Calculated properties

Al3In2P3Sb2 (Cm) | PET-OMAD-S (machine-learned potential) | atomic volume 25.6 Å³ per atom
Co3S4 (Fd-3m) | PBEsol | enthalpy of formation -0.57 eV/atom [expt.: formation enthalpy = -359.2 kJ/mol (298 K)]
NaCoGe$_{3}$O$_{8}$ (Pc) | r2SCAN | largest atomic spin magnetic moment 3.000 μ_B
CdZnGeO$_{4}$ (Imma), +1.5% biaxial strain in the (010) plane, other dimensions held | PBEsol | calculated E$_{g}$ (direct) 0.844 eV
ordered Mg$_{0.5}$Zn$_{0.5}$O (R3m), +1.2% biaxial strain in the (0001) plane | PET-OMAD-S (machine-learned potential) | atomic volume 12.0 Å³ per atom
magnesium niobate (MgNb$_{2}$O$_{6}$) (P$\bar{4}$2$_{1}$m) | SevenNet-0 (machine-learned potential) | atomic volume 12.1 Å³ per atom [expt.: MgNb2O6 (Pbcn): volume = 11.31 Å³/atom (diffraction)]
6H-SiC (P63mc), +1.6% biaxial strain in the (0001) plane | Vashishta (force field) | E(ε) − E(0) 6.880 meV/atom | half-trace of the in-plane stress tensor (compression negative) 6.593 GPa
HfSnO$_{4}$ (hafnium tin oxide) (Cmmm) | SCAN | atomic volume 12.2 Å³ per atom
Na$_{2}$Zn$_{2}$O$_{3}$ (sodium zinc oxide) (P2$_{1}$/c), -2.4% biaxial strain in the (100) plane | CHGNet 0.3.0 (machine-learned potential) | E(ε) − E(0) 4.478 meV/atom | half-trace of the in-plane stress tensor (compression negative) -2.296 GPa
intermetallic TmV$_{2}$Sn$_{2}$ (Pbcm) | PBE | a-axis lattice constant 9.147 Å | b lattice parameter 7.726 Å | unit-cell parameter c 5.894 Å
CoIr$_{2}$Si$_{6}$ (cobalt iridium silicide) (P$\bar{3}$m1), +1% uniaxial strain along [1-100] | PBE | density of states within about 0.2 eV of the Fermi energy 0.331 states/eV per atom | E(ε) − E(0) 0.552 meV/atom | tension-positive uniaxial stress 1.227 GPa
rhombohedral Sb (R-3m) | PBEsol+D3(BJ) (remark: doubtful) | density of states within about 0.2 eV of the Fermi energy 0.110 states/eV per atom | total energy with respect to the Pm$\bar{3}$m structure -34.11 meV/atom
intermetallic Ni$_{3}$Fe (I4/mmm) | PBE | atomic volume 11.1 Å³ per atom [expt.: Ni3Fe (Pm-3m): volume = 11.14 Å³/atom (diffraction)]
PtNi$_{3}$GeSi$_{3}$ (Pm), +1.2% uniaxial strain along [010] | PBEsol | atomic volume 13.0 Å³ per atom
Sn$_{2}$NBr, sheet, +1.6% uniaxial strain in its plane, at right angles to a shortest lattice vector | PBE | transverse in-plane strain ε$_{trans}$ -0.381 %
tungsten(VI) oxide (WO$_{3}$) (Pm$\bar{3}$m), +1.6% biaxial strain in the (110) plane, other dimensions held | GW (G0W0@PBE) | calculated E$_{g}$ (direct) 2.170 eV [expt.: unstrained WO3 (P21/c): smallest direct gap = 3.5 eV (direct optical gap, photoelectrochemical)]